Task: estimate the GLLB-SC result for CsKMgSe2 (P-4m2) (at 1.5 GPa).
Answer: electron band mass 0.43 mₑ

Q: What does PBE give for Pt5S7Se3 (P3m1) (P3m1 order with 10% unlike pairs) (remark: doubtful: it includes the strain energy of another functional's geometry)?
A: The E_form is -0.35 eV per atom.

Q: What does PBEsol give for Nb2RhGa (Pmmm)?
A: The ρ is 9.605 g/cm³, the ⟨d_NN⟩ is 2.689 Å, the a is 2.813 Å, the lattice constant b is 4.068 Å, the lattice parameter c is 5.415 Å and the mean distance d_avg of the 12 nearest atoms from the Nb site is 2.800 Å.

Task: estimate the PBEsol result for an atomically thin sheet of C (remark: without LO-TO splitting).
Answer: highest-frequency Γ mode without LO–TO splitting 1590 1/cm

Task: estimate the PET-OMat-S (machine-learned potential) result for Sn2CuAu (P-6m2).
Answer: K_0 71 GPa

Q: What does rev-vdW-DF2 give for 2H-WS2 (P63/mmc)?
A: The volume per atom is 18.1 Å3/atom.
Experiment gives it a volume of 17.68 Å³/atom (diffraction).

Task: estimate the PBE result for Hg2SbBr (P3m1).
Answer: density of states within about 0.2 eV of the Fermi energy 0.345 states/eV per atom and mean magnitude of the group velocity on the Fermi surface 6.704 10⁵ m/s

Q: What does LDA (VWN) give for TaNb3Te8 (P2/m)?
A: The density of states within about 0.4 eV of the Fermi energy is 0.655 states/eV per atom.

Q: What does rVV10 give for NiI2 (C2/m) (-2.4% uniaxial strain along [100], other dimensions held)?
A: The magnetic moment per atom is 0.00 μB per atom.

Task: estimate the PBEsol result for LiBaBi (P-6m2).
Answer: ρ 5.996 g/cm³, ⟨d_NN⟩ 3.098 Å, a 4.856 Å, lattice parameter c 4.790 Å and mean distance d_avg of the 3 nearest atoms from the Bi site 2.804 Å

Task: estimate the r2SCAN result for Pb2ZrHfO6 (R3m) (-0.8% uniaxial strain along [0001]).
Answer: volume per atom 14.4 Å3/atom

Task: estimate the r2SCAN result for Mo3Sb2 (R-3m) (at 3 GPa).
Answer: ΔV/V -2.143 %

Task: estimate the AM05 result for Pb2ZrTiO6 (P4mm).
Answer: theoretical smallest valence-to-conduction band gap at the same k-point 2.898 eV

Q: What does RPBE give for WRh3 (P63/mmc)?
A: The theoretical bandgap energy is 0.00 eV.

Task: estimate the PBE result for an atomically thin sheet of SnTiF8 (-1% biaxial strain in its plane).
Answer: ⟨d_NN⟩ 1.881 Å, geometric thickness (center to center of the outermost atoms) 3.798 Å, minimum first-shell distance around F 1.783 Å and longest F bond length in the first coordination shell 2.065 Å

Q: What does PBE give for Mg3ZnO4 (Pm-3m) (-1.5% uniaxial strain along [111])?
A: The energy relative to the unstrained structure is 2.133 meV per atom and the applied uniaxial stress (σ > 0 for tension) is -4.426 GPa.

Q: What does PBE give for YLuTa2O8 (P2)?
A: The a is 5.100 Å, the lattice constant b is 5.580 Å, the lattice parameter c is 5.283 Å, the ρ is 8.366 g/cm³, the ⟨d_NN⟩ is 1.986 Å and the β (conventional cell) is 95.66 deg.

Q: What does LDA give for ZrCl4 (P2/c) (+1.5% biaxial strain in the (010) plane)?
A: The theoretical smallest valence-to-conduction band gap at the same k-point is 3.469 eV.

Task: estimate the PET-MAD-S 1.6+D3(BJ) (machine-learned potential) result for marcasite-type RuSb2 (Pnnm) (-2.4% biaxial strain in the (001) plane).
Answer: energy relative to the unstrained structure 27.73 meV per atom and mean biaxial stress (tension positive) -9.098 GPa

Task: estimate the PW91 result for MoP (P63/mmc) (started as NiAs type) (remark: doubtful: it includes the strain energy of another functional's geometry).
Answer: energy relative to the P63/mmc phase 31.14 meV per atom

Q: What does PBE give for rock-salt TiN (Fm-3m)?
A: The density of states within about 0.2 eV of the Fermi energy is 0.424 states/eV per atom, the mean magnitude of the group velocity on the Fermi surface is 7.038 10⁵ m/s, the Voigt–Reuss–Hill shear modulus is 186.8 GPa, the isotropic Young's modulus in the Voigt–Reuss–Hill (VRH) scheme is 458.0 GPa, the elastic modulus C11 is 579.7 GPa and the elastic modulus C12 is 128.3 GPa.
As measured, it has a shear modulus of 173 GPa (Brillouin scattering), a Young's modulus of 450 GPa (298 K), a C11 of 625 GPa (cubic) and a C12 of 165 GPa (cubic).

Task: estimate the PBEsol result for AlN (+0.5% uniaxial strain along [1-100]).
Answer: static dielectric constant 8.7
Measurements on unstrained AlN (wurtzite, P63mc) find a static permittivity of 8.8.

Q: What does PBE give for TiS (P63/mmc) (+1.5% biaxial strain in the (0001) plane)?
A: The volume per atom is 15.2 Å3/atom.
In experiments on unstrained TiS (P63/mmc), the volume is 15.18 Å³/atom (diffraction).

Task: estimate the HSE06 result for an atomically thin sheet of Bi3SbTe6 (-2.4% biaxial strain in its plane) (remark: doubtful: the step to a band edge, which was taken from another method's bands, may not hold here).
Answer: theoretical bandgap energy 1.42 eV